How well do first-principles methods describe C6H5AsN2S2 (P-1)?

### Volume
| source | value | notes |
|---|---|---|
| r²SCAN+rVV10 | 12.47 Å³/atom | calculated |
| experiment | 12.93 Å³/atom | 93 K, diffraction |